First-principles data

ordered CdTe0.75Se0.25 (Pmn21) | r²SCAN+rVV10 | volume: 33.0 Å^3/atom
spinel tritin tetranitride (Fd-3m) | HSE06 | volume: 13.0 Å^3/atom
potassium copper zirconium selenide (KCuZrSe3) (Cmcm) | HSE06 | volume: 24.6 Å^3/atom
Cr2Th3N6 (I4/mmm) | r2SCAN | volume: 13.2 Å^3/atom
lithium vanadium oxide (Li3V5O10) (P1) | r²SCAN+U | volume: 9.9 Å^3/atom
lanthanum molybdenum oxide (La7Mo7O30) (R-3) | r²SCAN+U | volume: 13.2 Å^3/atom
Sr2SiS4 (P21/m) | r2SCAN | volume: 24.6 Å^3/atom
potassium tetrafluoroferrate(III) (Cmcm) | r²SCAN+U | volume: 15.3 Å^3/atom [experiment: KFeF4 (Pmn21): volume 15.11 Å³/atom (diffraction)]
KFeO2 (Immm) | r²SCAN+U | volume: 16.6 Å^3/atom [experiment: KFeO2 (Pbca): volume 15.55 Å³/atom (diffraction)]
Heusler Ni2ZnGe | PBEsol | volume: 11.7 Å^3/atom
Heusler Cu2HfAl (Fm-3m) | r2SCAN | volume: 14.6 Å^3/atom
antifluorite dilithium sulfide (Fm-3m) | r2SCAN | volume: 15.4 Å^3/atom [experiment: volume 15.62 Å³/atom (diffraction)]